First-principles data

r2SCAN+rVV10 predicts that cubic C6 Cs2 Fe1 Mg1 N6 (Fm-3m) has a frequency of the lowest Γ-point optical mode of 31 cm⁻¹ and a highest zone-centre phonon wavenumber with the longitudinal-optical (LO) correction of 2204 cm⁻¹.

r2SCAN gives AlAsO4 (Pnc2) a mean atomic volume of 9 A^3/atom. In experiments on AlAsO4 (P3121), the volume is 13.68 Å³/atom (diffraction).